Calculated properties

ordered Si0.5Ge0.5 (Ama2, #40), +1% [010] uniaxial strain by GFN1-xTB (tight binding) → volume per atom 23.2 A^3/atom
Co4HfZrSi4 (Cmmm), +3% biaxial strain in the (001) plane by PET-OMat-S (machine-learned potential) → volume per atom 14.0 A^3/atom
HfNbV2O8 (P2/m, #10), (001) biaxial strain, ε = +1.5% by CHGNet 0.3.0 (machine-learned potential) → volume per atom 11.6 A^3/atom
CdI2-type MgBr2 (P-3m1, #164), (0001) biaxial strain, ε = -0.5% by PET-MAD-S 1.6+D3(BJ) (machine-learned potential) → volume per atom 26.0 A^3/atom
HfZr4V2N7 (Cm, #8), (001) biaxial strain, ε = -2% by PET-MAD-S 1.6 (machine-learned potential) → volume per atom 10.9 A^3/atom
ordered Hf0.5Zr0.5O2 (Cmmm, #65) by LDA → volume per atom 12.2 A^3/atom
Na3ClI2 (P-3m1, #164), (0001) biaxial strain, ε = +1.5% by LDA → volume per atom 27.4 A^3/atom
Mo6AgS8 Chevrel phase, -0.75% [1-100] uniaxial strain by PBE → volume per atom 18.4 A^3/atom
TiNiAl2 (Pmc21, #26), (100) biaxial strain, ε = +3% by PBE → volume per atom 15.0 A^3/atom
Mg3SbBi (P3m1), +0.8% biaxial strain in the (0001) plane by PBE → volume per atom 28.4 A^3/atom
Au3In2Sn (C2/m, #12) by PBEsol → volume per atom 20.8 A^3/atom
YGaAl2N4 (C2/m, #12), +1% [100] uniaxial strain by PBEsol → volume per atom 10.2 A^3/atom
anhydrite (CaSO4) (Cmcm, #63), (100) biaxial strain, ε = +0.5% by optB88-vdW → volume per atom 12.9 A^3/atom [measured: unstrained CaSO4 (Cmcm): volume 12.71 Å³/atom (diffraction)]
TiMo6Al (Pm-3, #200), +3% [111] uniaxial strain by PBE → volume per atom 15.8 A^3/atom
PtBi2 (P-3m1, #164), starting from the P-3m1 structure by LDA → volume per atom 25.6 A^3/atom [measured: PtBi2 (Pa-3): volume 25.09 Å³/atom (diffraction)]
Hg2Zn3SeTe4 (Imm2) by PET-OMat-S (machine-learned potential) → volume per atom 31.1 A^3/atom